crystal, space group, case, theory, remark, heat of formation [eV/atom], measured
In4As3Sb, P-4m2, -, MS1, -, -0.21, -
WHf3Si2C6, P3m1, -, r²SCAN+rVV10, doubtful: it includes the strain energy of another functional's geometry, -0.06, -
CdMnSn, P4/nmm, -, r²SCAN+rVV10, not the ground state, -0.04, -
Cu4SrBa3O8, Cm, -, PBEsol+D3(BJ), doubtful: it includes the strain energy of another functional's geometry, -1.78, -
AgAuBa, C2/m, -, PBEsol, -, -0.48, -
MnAu3NaTe4, P-43m, -, rMS-RPBEl, -, -0.25, -
AlFeRe, I4mm, -, r²SCAN-L, doubtful: it includes the strain energy of another functional's geometry, -0.18, -
HfSe3, Cmcm, -, LDA, doubtful: it includes the strain energy of another functional's geometry, -1.03, -
Au2Cu2AgNi3, R3m, -, PBEsol, -, 0.11, -
ZnMnF4, P-1, -, HSE06, not the ground state, -2.70, -
HgPbSe2, Pnma, -, HSE06, doubtful: it includes the strain energy of another functional's geometry, -0.41, -
AlS2, P-1, -, r2SCAN, doubtful: it includes the strain energy of another functional's geometry, -0.94, -
Sr3PbCu2O6, P-1, P-1 order with 39% unlike pairs, HSE06, -, -1.72, -
GaPd2, C2/m, -, BEEF-vdW, -, -0.56, "GaPd2 (Pnma): formation enthalpy -193.2 kJ/mol, or -0.6675 eV/atom (powder, direct synthesis calorimetry)"
Ru2BiO6, P-31m, -, PBEsol, -, -1.11, -
MoSrTeO6, P312, -, MS-PBEl, -, -1.85, -
Sc4Ca3O9, R3, -, SevenNet-0+D3(BJ) (machine-learned potential), -, -3.42, -
Au3AgIn5, I-4m2, -, WC, doubtful: it includes the strain energy of another functional's geometry, -0.21, -
Ga2MgTe4, P-42m, -, r2SCAN, -, -0.58, -
Cd4MgS3Se2, C2/m, -, PET-OMat-S (machine-learned potential), -, -0.65, -
BeCu2PbTe4, I-4, -, SCAN, doubtful: it includes the strain energy of another functional's geometry, -0.17, -
SrSb2, P21/m, -, RPA@r²SCAN, doubtful: it includes the strain energy of another functional's geometry, -0.77, -
RuPrNaH6, F-43m, -, SevenNet-0 (machine-learned potential), -, -0.55, -
MgNb2Pt4Zn, R-3m, -, optB88-vdW, doubtful: it includes the strain energy of another functional's geometry, -0.58, -